rock-salt SrO [Fm-3m] was studied in MS2, where its formation energy per atom equals -2.8 eV per atom. In experiments on SrO (Fm-3m), the formation enthalpy is -604 kJ/mol, or -3.13 eV/atom (cubic).
Within DFT (LDA), Ba3MgNb2O9 [P-3m1] (remark: of the electrons alone, at long wavelengths) is found to have a refractive index (RI) of 2.22 and a Δn of 0.0343.
K3Ta2AsS11 [Cc] was studied in DFT-PBEsol, where its cell volume per atom equals 24 Å^3/atom. In experiments on it, the volume is 24.22 Å³/atom (100 K, diffraction).
Within SCAN, orthorhombic perovskite samarium scandate is found to have a bulk modulus of 181 GPa.
Within rVV10, fcc nickel is found to have a shear modulus of a randomly oriented polycrystal of 93.6 GPa, an E_iso of 243 GPa, an effective isotropic Poisson ratio of 0.297, a C11 of 277 GPa, a C12 of 161 GPa and a C13 of 161 GPa. Experiment gives it a shear modulus of 80 GPa, a Young's modulus of 199.5 GPa (soft), a Poisson's ratio of 0.3 (fcc, 298 K), a C11 of 248.1 GPa (fcc, 298 K) and a C12 of 153 GPa (298 K).
Within DFT-r2SCAN, permingeatite (Cu₃SbSe₄) is found to have a shear modulus of a randomly oriented polycrystal of 23.7 GPa, an E_iso of 63.4 GPa, an effective isotropic Poisson ratio of 0.338, a C11 of 85.7 GPa, a C12 of 55.6 GPa and a C13 of 55.4 GPa. In the lab, it shows a shear modulus of 19 GPa (298 K), a Young's modulus of 53 GPa (298 K) and a Poisson's ratio of 0.3 (polycrystal, 96.6% dense, 295 K, from measured sound velocities).
lanthanum vanadate (LaVO₄) [P2₁/c] was studied in RPBE (remark: the highest polar mode's), where its Γ-point TO mode frequency equals 833 1/cm.
cadmium antimonide (CdSb) [Pbca] was studied in BLYP, where its cell volume per atom equals 33 Å^3/atom. Experiment gives CdSb (Pbca) a volume of 28.46 Å³/atom (diffraction).
cubic strontium titanate [Pm-3m] was studied in DFT-PBEsol, where its lattice constant a equals 3.892 Å. When SrTiO3 (Pm-3m) is measured, a = 3.91 Å (single crystal, substrate, X-ray diffraction).
Within DFT-PBE, Pb₄Ga₄GeS₁₂ [P-42₁c] is found to have a computed band gap E_g of 2.3 eV. In experiments on it, the band gap is 2.28 eV (optical absorption edge).
Within vdW-DF2, marcasite FeTe2 [Pnnm] is found to have a formation energy per atom of 0.0 eV per atom. In the lab, it shows a formation enthalpy of -17.3 kcal/mol, or -0.25 eV/atom (ε, 298 K).
Within DFT-r2SCAN, orthorhombic ruthenium sesquisilicide is found to have a cohesive energy per atom of 5.94 eV per atom.